At the r²SCAN+U level, monoclinic BeMnAlO₄ (No. 14) shows a largest site-resolved magnetic moment of 3.31 μ_B, a saturation magnetization of 0.00 T and a FM stabilisation energy against the most favourable competing order of -7.1 meV per magnetic atom.
In experiments on MnMoO4 (C2/m), the volume is 14.23 Å³/atom (diffraction). At the r2SCAN meta-GGA level, α-MnMoO4 (C2/m) shows an average volume per atom of 14.1 Å3/atom.